Computed values

AlInAuCuTe$_4$ in I$\bar{4}$, #82, +1.6% biaxial strain in the (110) plane / r2SCAN+rVV10+SOC / energy relative to the unstrained cell 4.386 meV/atom / mean in-plane stress, positive in tension 1.472 GPa
Ge$_4$Zn$_2$O$_4$Br$_3$Cl in P1, #1, at 4 GPa / r2SCANh / theoretical smallest direct gap 3.167 eV
Bi2YS4Cl in C2/m, at 0.5 GPa / r2SCAN meta-GGA / longest distance from S to its first shell of neighbours 2.734 Å / change in volume -1.393 %
NbZrCAs in P$\bar{3}$m1, #164 / GGA-PBEsol / density of states within about 0.4 eV of the Fermi level 0.382 states/eV per atom
L12 Pd$_3$Fe / DFT-LDA / magnetic moment 1.06 μB per atom; vs experiment: saturation moment per atom = 1.09 μB (experimental moment per formula unit)
PbSnBe$_2$As$_4$ in I$\bar{4}$, #82 / GGA-PBEsol / density of states within about 0.2 eV of the Fermi level 0.028 states/eV per atom
hexagonal La$_2$O$_3$, -2% biaxial strain in the (11-20) plane / GGA-PBEsol / lattice constant a 3.867 Å / lattice constant c 5.915 Å / density 6.925 g/cm³ / mean distance to the nearest neighbour 2.397 Å / shortest distance from O to its first shell of neighbours 2.343 Å / longest distance from O to its first shell of neighbours 2.707 Å; vs experiment: unstrained La2O3 (P-3m1): a = 3.935, c = 6.128 Å, density = 6.51 g/cm³ (approximate)
Cs4CdZnPb2 in C2/m / TASK / theoretical band gap 1.14 eV